Calculated properties

PBE predicts that trigonal BeCd₂S₂Se (#156) has a volume of 23.1 Å³ per atom. PBE gives cubic HfTiSi (#216) a ρ of 6.925 g/cm3, a mean nearest-neighbor separation of 2.706 Å, a length of lattice vector a of 6.249 Å and an avg. NN distance at the Ti site (8 neighbors) of 2.706 Å. PBEsol predicts that monoclinic YScGa₂O₆ (#14) (-1% (001) biaxial strain) has a computed energy gap of 2.38 eV. rigid-ion Morse (force field) predicts that orthorhombic ordered Ge₀.₅Si₀.₅O₂ (#65) (+1% (100) biaxial strain) has a volume of 9.0 Å³ per atom. PBEsol gives Mg3Al2N4 (C2/c) (-0.75% biaxial strain in the (010) plane) (remark: without LO-TO splitting) a top zone-centre optical mode of 793 1/cm. rev-vdW-DF2 gives tetragonal Ti₄CN (#119) (+1% (001) biaxial strain) an electronic density of states near the Fermi level (within about 0.2 eV) of 0.549 states/eV per atom. vdW-DF-cx predicts that L10 CoNi (under an applied pressure of 15 GPa) has a volume of 9.9 Å³ per atom. In the lab, MgO (Fm-3m) shows an electronic permittivity of 2.95 (NaCl type, infrared reflectivity oscillator fit) and a refractive index of 1.735 (periclase, at 589 nm). PBE predicts that cubic magnesium monoxide (MgO) (#225) has an orientationally averaged electronic relative permittivity εr,∞ of 3.240, a long-wavelength index of refraction (isotropic average) of 1.800 and a linear birefringence (e-ray index minus o-ray index) of 0.000. PBEsol predicts that tetragonal LiMnAs (#129) (ε_[110] = -1%, uniaxial) has an average strain perpendicular to the loading direction of 0.166 %. Measurements on NbPO5 (P4/n) find a volume of 11.97 Å³/atom (298 K, diffraction). SevenNet-l3i5 (machine-learned potential) gives monoclinic niobyl phosphate (NbPO₅) (#9) (remark: doubtful: the cell's symmetry or starting geometry may have kept it from a lower structure) a volume of 11.9 Å³ per atom. PBE predicts that orthorhombic Fe₃Co₂Pt (#65) has an electronic density of states near the Fermi level (within about 0.2 eV) of 0.954 states/eV per atom, a spin polarization near the Fermi level of -70.96 % and a highest spin magnetic moment among all atomic sites of 2.891 μB. r2SCAN gives hexagonal LaFe₃Si₂ (#191) (nonmagnetic calculation) (remark: doubtful: it includes the strain energy of another functional's geometry) an energy relative to the ferromagnetically initialized state of 360.2 meV per Fe atom. PBE predicts that α-quartz BeF2 (P3121) (+0.75% shear strain between [11-20] and [0001]) has an energy difference ΔE with respect to the unstrained lattice of 0.062 meV atom⁻¹ and a stress in shear of 0.206 GPa. PBE gives tetragonal Ruddlesden-Popper Sr₃Hf₂O₇ (#139) (under an applied pressure of 2.5 GPa) a volume of 14.7 Å³ per atom. In the lab, SiC (P63mc) shows a volume of 10.34 Å³/atom (diffraction). PBE+D3 predicts that wurtzite carborundum (hexagonal wurtzite as starting point) has a volume of 10.4 Å³ per atom. PBE gives tetragonal manganese(IV) oxide (MnO₂) (#102) ((001)-plane biaxial strain: -3%, cell clamped out of plane) a magnetic moment of 0.00 μB per atom. PW91 predicts that L12 Pt₃Fe (#221) (remark: without LO-TO splitting) has a top zone-centre optical mode of 173 1/cm. rigid-ion Morse (force field) gives BaFe2TiO6 (R3) (+2% uniaxial strain along [0001], other dimensions held) an energy difference ΔE with respect to the unstrained lattice of 3.750 meV atom⁻¹ and a tension-positive uniaxial stress of 4.978 GPa. PET-MAD-S 1.6+D3(BJ) (machine-learned potential) gives W4Se5Te3 (Cm) (remark: without LO-TO splitting) a top zone-centre optical mode of 306 1/cm. r2SCAN gives hexagonal TaTi₂C₂Si (#187) an E_form of -0.86 eV per atom. MACE-MPA-0 (machine-learned potential) predicts that Cu5NiSn2 (Pmm2) has a bulk elastic modulus of 117 GPa. vdW-DF-cx predicts that CsCl-type LaMg has an electronic density of states near the Fermi level (within about 0.2 eV) of 0.967 states/eV per atom and an average Fermi velocity of 3.926 10⁵ m/s. PBE+U predicts that monoclinic BaLuMn₄O₇ (#9) has an E_form of -2.53 eV per atom. LDA predicts that rhombohedral ordered Ga₀.₅Al₀.₅Sb (#160) has a volume of 28.3 Å³ per atom. In the lab, unstrained CaWO4 (I41/a) shows a volume of 13.04 Å³/atom (298 K, diffraction). MACE-MPA-0 (machine-learned potential) predicts that tetragonal calcium wolframate (-3% (001) biaxial strain) has a volume of 13.2 Å³ per atom. rev-vdW-DF2 gives orthorhombic ordered Sn₀.₅Ge₀.₅O (#36) a hole conductivity effective mass (directional harmonic mean) of 1.008 m₀. PBEsol predicts that ZrTiSi2 (Pmc21) (+2.4% biaxial strain in the (001) plane, other dimensions held) has an electronic density of states near the Fermi level (within about 0.2 eV) of 0.310 states/eV per atom, an energy difference ΔE with respect to the unstrained lattice of 19.53 meV atom⁻¹ and a direction-averaged in-plane stress σip (positive for tension) of 7.860 GPa. PBEsol gives trigonal Ga₂AlN₃ (#156) (+0.75% (0001) biaxial strain) a length of lattice vector a of 3.182 Å, a length of lattice vector c of 15.31 Å, a ρ of 5.157 g/cm3, a mean nearest-neighbor separation of 1.926 Å, a shortest center-to-vertex distance in the Al coordination polyhedron of 1.897 Å and a distance from Al to its farthest first-shell neighbor of 1.924 Å. PBEsol predicts that tetragonal Sr₂HfRuO₆ (#124) (remark: doubtful: it includes the strain energy of another functional's geometry) has an E_form of -2.69 eV per atom. Experiment gives NiFe (alloy, Fm-3m) an ordered moment of 2.6 μB (for Fe, neutron diffuse scattering). PBE gives L10 NiFe (P4/mmm) an electronic density of states near the Fermi level (within about 0.2 eV) of 0.638 states/eV per atom, an average Fermi velocity of 4.685 10⁵ m/s, a spin polarization near the Fermi level of -44.29 % and a highest spin magnetic moment among all atomic sites of 2.633 μB. HSE06@PBE predicts that a freestanding sheet of ordered Cd₀.₅Zn₀.₅F₂ (uniaxial ε = +1.2% along the shortest lattice translation) has a computed minimum direct energy gap of 6.361 eV. PBEsol predicts that CuAu-ordered In₀.₅Ga₀.₅Sb (#115) (sheared by +1.8% between the [110] and [001] axes) has a mean nearest-neighbor separation of 2.701 Å, a shortest center-to-vertex distance in the In coordination polyhedron of 2.795 Å and a distance from In to its farthest first-shell neighbor of 2.806 Å.